HSE06 gives Zn3Cd2In2S8 in F222 (-2.4% biaxial strain in the (001) plane) (remark: without LO-TO splitting) a highest optical phonon frequency at Γ of 343 1/cm.
WC gives ZrNi2Sb in P63/mmc a DOS within ~0.2 eV of E_F of 0.754 states/eV per atom.
r²SCAN gives MgTlInCl4 in Cm a ρ of 4.260 g/cm³, an average nearest-neighbor distance of 2.647 Å, a cell parameter a of 12.74 Å, a unit cell dimension b of 3.791 Å, a c-axis length of 8.326 Å and a lattice parameter β (conventional cell) of 109.8 degrees.
Measurements on BiBr3 (C2/m) find a volume of 36.37 Å³/atom (diffraction). r²SCAN+rVV10 gives BiBr3 in C2/m an atomic volume of 35.3 Å^3/atom.